{"formula": "RbTaO3", "sg": "Amm2, orthorhombic", "xc": "GW (G0W0 from LDA)", "calculated bandgap [eV]": 4.00}
{"formula": "SiGe3C4", "sg": "P-43m, cubic", "case": "+2% uniaxial strain along [001]", "xc": "PBE0@PBE", "calculated bandgap [eV]": 2.99}
{"formula": "InGa3N4", "sg": "P3m1", "case": "+1% biaxial strain in the (0001) plane", "experiment": "InGa3N4 (alloy, P63mc): band gap 2.55 eV (film, 105 nm, 295 K, optical transmission)", "xc": "PBE0@PBE", "calculated bandgap [eV]": 2.26}
{"formula": "Cd3HgS3Se", "sg": "P3m1, trigonal", "xc": "DFT-LDA", "calculated bandgap [eV]": 0.20}
{"formula": "ZnIn2TiN4", "sg": "P-6m2, hexagonal", "xc": "DFT-LDA", "calculated bandgap [eV]": 0.34}
{"formula": "CdZnSn2O6", "sg": "R3, rhombohedral", "xc": "HSE06@PBE", "calculated bandgap [eV]": 2.89}
{"formula": "Hf3VS8", "sg": "P2/m, monoclinic", "case": "-1% uniaxial strain along [010]", "xc": "PBE+D3(BJ)", "calculated bandgap [eV]": 0.00}
{"formula": "KNa2Cl3", "sg": "Immm, orthorhombic", "case": "+1% uniaxial strain along [100]", "xc": "GGA-PBEsol", "calculated bandgap [eV]": 4.90}
{"formula": "MgS", "sg": "Fm-3m", "case": "on the lattice of MgSe", "xc": "B3LYP", "calculated bandgap [eV]": 3.73}
{"formula": "Nb2MoRu3Si3", "sg": "Amm2, orthorhombic", "xc": "r²SCAN", "calculated bandgap [eV]": 0.00}
{"formula": "K3LiO2", "sg": "Pn-3m", "case": "at 8 GPa", "xc": "DFT-LDA", "calculated bandgap [eV]": 1.94}
{"formula": "Al4HfC4", "sg": "P-3m1, trigonal", "xc": "RPBE", "calculated bandgap [eV]": 0.00}
{"formula": "TiTa2NbO8", "sg": "Immm, orthorhombic", "case": "at 2 GPa", "xc": "TPSS", "calculated bandgap [eV]": 0.00}
{"formula": "AgCu2Bi", "sg": "F-43m", "xc": "GGA-PBEsol", "calculated bandgap [eV]": 0.00}
{"formula": "NiCu5", "sg": "C2/m, monoclinic", "case": "-2% biaxial strain in the (001) plane", "xc": "TPSS", "calculated bandgap [eV]": 0.00}
{"formula": "AlN", "experiment": "band gap 6.2 eV (2H, 300 K)", "xc": "WC", "calculated bandgap [eV]": 3.97}